monoclinic YPmK2S4 (space group P2/m, monoclinic)
functional: DFT-HSE06
remark: 4f levels left out
theoretical energy band gap: 3.18 eV

hexagonal NbSeS (space group P-6m2, hexagonal)
functional: DFT-HSE06
theoretical energy band gap: 0.00 eV

monoclinic Hf2NiS4 (space group Cm, monoclinic)
functional: DFT-HSE06
theoretical energy band gap: 0.88 eV

orthorhombic AlIn2Ir2NiZr3 (space group Amm2, orthorhombic)
functional: DFT-r2SCAN
theoretical energy band gap: 0.00 eV

CsAgBeCl4 (space group P21/m)
functional: r²SCAN+rVV10
theoretical energy band gap: 4.01 eV

monoclinic Sc2PmLi3S6 (space group C2/m, monoclinic)
functional: DFT-HSE06
remark: 4f levels left out
theoretical energy band gap: 2.62 eV

orthorhombic In2S3 (space group Imm2, orthorhombic)
functional: DFT-HSE06
theoretical energy band gap: 1.83 eV
measured: In2S3 (I41/amd): band gap = 2.12 eV (powder, optical characterisation)

triclinic Mo2TlO2Cl7 (space group P-1, triclinic)
functional: DFT-HSE06
theoretical energy band gap: 2.69 eV

tetragonal BiNiSr2N (space group P4/mmm, tetragonal)
functional: DFT-HSE06
theoretical energy band gap: 0.00 eV

Cu(NO3)2 (space group P-1)
functional: DFT-HSE06
theoretical energy band gap: 3.35 eV

RbNa2LaBr6 (space group R3)
functional: r²SCAN+rVV10
theoretical energy band gap: 4.38 eV

monoclinic Mn3WB4 (space group Pm, monoclinic)
functional: DFT-r2SCAN
theoretical energy band gap: 0.00 eV

tetragonal Pa2SrK2O7 (space group I4/mmm, tetragonal)
functional: DFT-HSE06
theoretical energy band gap: 5.17 eV

monoclinic TiCrLi2S4 (space group P2/m, monoclinic)
functional: DFT-r2SCAN
theoretical energy band gap: 0.00 eV

trigonal Ir2BaO6 (space group P-31m, trigonal)
functional: DFT-HSE06
theoretical energy band gap: 1.38 eV

orthorhombic Hf4C2As (space group Cmcm, orthorhombic)
functional: DFT-r2SCAN
theoretical energy band gap: 0.00 eV

monoclinic CaGeIrO5 (space group C2/c, monoclinic)
functional: DFT-r2SCAN
theoretical energy band gap: 0.18 eV

C7H6K3N3O4PbS3 (space group P21/m)
functional: DFT-HSE06
theoretical energy band gap: 4.72 eV

SiICl2 (space group C2/m)
functional: DFT-HSE06
theoretical energy band gap: 4.55 eV

KSr2USe5 (space group Immm)
functional: DFT-HSE06
theoretical energy band gap: 1.45 eV

triclinic C18H24K2O8S2 (space group P-1, triclinic)
functional: DFT-HSE06
theoretical energy band gap: 5.13 eV

tetragonal SnAu2 (space group I4/mmm, tetragonal)
functional: DFT-HSE06
theoretical energy band gap: 0.00 eV

tetragonal Ga4Sb3As (space group I-42m, tetragonal)
functional: r²SCAN+rVV10
theoretical energy band gap: 0.51 eV
measured: GaAs0.25Sb0.75 (alloy, F-43m): band gap = 0.68 eV (polycrystal, 300 K, optical)

monoclinic KMg3PdAs3O12 (space group C2/c, monoclinic)
functional: DFT-HSE06
theoretical energy band gap: 3.22 eV